DFT results

We ran HISS on Ga2CaS2Te2 (C2) and found that its calculated energy band gap is 3.50 eV.

When unstrained CuInSe2 (I-42d) is measured, the volume is 24.30 Å³/atom (293 K, diffraction). When chalcopyrite copper indium diselenide (+2.4% equibiaxial strain in (110)) is calculated with PET-OMat-S (machine-learned potential), the average volume per atom is 26.1 Å³ per atom.

Measurements on PtTaSi (Pnma) find a Debye temperature of 318 K (polycrystal, calorimetric, low-temperature specific heat). When PtTaSi (P63mc) is calculated with GGA-PBEsol, the in-plane ρλ product is 12.47 10⁻¹⁶ Ω m², the c-axis resistivity scaling figure of merit (ρ0λ) is 15.31 10⁻¹⁶ Ω m², the Poisson's ratio (Hill) is 0.362, the speed of sound (longitudinal, polycrystalline) is 4.501 km s⁻¹, the isotropic aggregate VS is 2.094 km s⁻¹ and the Debye temperature from elastic constants is 283.7 K.

We ran r²SCAN on K2TeBr4I2 (I4/m) (+1.5% equibiaxial strain in (001)) (remark: without LO-TO splitting) and found that its maximum zone-center phonon frequency (no LO-TO splitting) is 175 1/cm.

When ordered In0.5Al1.5NAs (P3m1) (in the unit cell of GaAl3N2As2) is calculated with GGA-PBEsol, the lowest optical-branch frequency at the BZ center (negative for an imaginary mode) is 38.45 1/cm.

When Zn3Cd3Se2Te4 (Cm) (in the unit cell of Cd3Zn3S2Te4) is calculated with r²SCAN, the average nearest-neighbor distance is 2.566 Å and the ⟨dNN⟩ (Se site, 4-fold coordination) is 2.573 Å.

We ran r2SCAN+SOC on Bi3Y4Sb (Cmmm) and found that its DOS near EF (about ±0.2 eV) is 0.129 states/eV per atom.

When Cd2Zn2STe3 (Amm2) is calculated with LDA, the average volume per atom is 28.0 Å³ per atom.

We ran r2SCAN+D3(BJ) on ZrNa2Br6 (Fm-3m) (remark: without LO-TO splitting) and found that its maximum zone-center phonon frequency (no LO-TO splitting) is 237 1/cm.

In experiments on In0.5Ga0.5P (alloy, F-43m) at ambient pressure, the highest zone-centre phonon is 372 cm⁻¹ (infrared transmission). We ran N12 on ordered In0.5Ga0.5P (Cmmm) (external pressure of 6 GPa) (remark: without LO-TO splitting) and found that its maximum zone-center phonon frequency (no LO-TO splitting) is 422 1/cm.

We ran r²SCAN on Os3Sc3Ge2Si (P-62m) and found that its crystal density is 10.34 g/cm3, its average nearest-neighbor distance is 2.570 Å, its a is 6.965 Å, its c-axis lattice parameter is 3.359 Å and its ⟨dNN⟩ (Os site, 12-fold coordination) is 2.827 Å.

We ran GGA-PBEsol on Li2H4O2BrI (Pmm2) (-0.5% [001] uniaxial strain) and found that its average volume per atom is 13.6 Å³ per atom.

When Co9Mo2V (P-3m1) is calculated with SevenNet-l3i5 (machine-learned potential), the Voigt–Reuss–Hill shear modulus is 110.2 GPa, the Hill Young's modulus EH is 291.7 GPa, the highest Γ-point phonon frequency of the simulation cell is 314.1 1/cm, the enthalpy of mixing ΔH_mix from the Pm-3m end members VCo3 and MoCo3 is 4.158 meV/atom, the Poisson's ratio (Hill) is 0.324 and the speed of sound (longitudinal, polycrystalline) is 6.702 km s⁻¹.

When Co2Yb (I41/amd) is calculated with PBEsol+SOC (remark: 4f moments left out), the DOS near EF (about ±0.4 eV) is 1.239 states/eV per atom, the highest spin moment of any atom is 1.324 μB and the largest single-atom μ_orb (magnitude) is 0.107 μB.

We ran N12 on ordered Cs0.5Rb0.5YO2 (P-6m2) (remark: doubtful: it includes the strain energy of another functional's geometry) and found that its enthalpy of formation is -2.60 eV atom⁻¹.

When Zn2ZrGe (P4/mmm) is calculated with r²SCAN, the 300 K lattice-scattering resistivity in the basal plane is 10.15 μΩ cm, the phonon-induced electrical resistivity in the c direction at 300 K is 11.68 μΩ cm, the electron-phonon coupling parameter is 0.310 and the electron mean free path (EMFP) at 300 K is 12.85 nm.

When HfGd3O (P-4m2) is calculated with LDA (VWN), the magnetic moment per atom is 0.00 μB/atom.

In the lab, unstrained Fe3Ge (P63/mmc) shows a volume of 12.21 Å³/atom (diffraction). When L12 Fe3Ge (-1.6% equibiaxial strain in (001)) is calculated with SevenNet-l3i5 (machine-learned potential), the average volume per atom is 12.1 Å³ per atom.

We ran BEEF-vdW on Mn2SrCl6 (P-31m) and found that its hole effective mass mh* harmonically averaged over directions is 2.336 m0 and its highest spin moment of any atom is 4.508 μB.

When ordered Sn0.5Si0.5O2 (I-4) (external pressure of 5 GPa) is calculated with PBEsol+D3(BJ) (remark: doubtful: it relaxed to a cell whose proportions differ from the given one's by over 8%), the average volume per atom is 12.7 Å³ per atom.

When ordered Na1.5Li0.5Te (P-4m2) is calculated with LDA, the average volume per atom is 28.0 Å³ per atom.

When ordered Ta0.5Nb0.5CoSi (P-4m2) ((001) in-plane biaxial strain of +1.5%, no out-of-plane cell relaxation) is calculated with r²SCAN, the calculated energy band gap is 1.16 eV.

We ran r2SCAN+D3(BJ) on V2ScYO8 (I-4) and found that its enthalpy of formation is -3.21 eV atom⁻¹.

We ran GGA-PBEsol on ordered SrSb0.5As2.5 (Cm) and found that its average volume per atom is 26.1 Å³ per atom.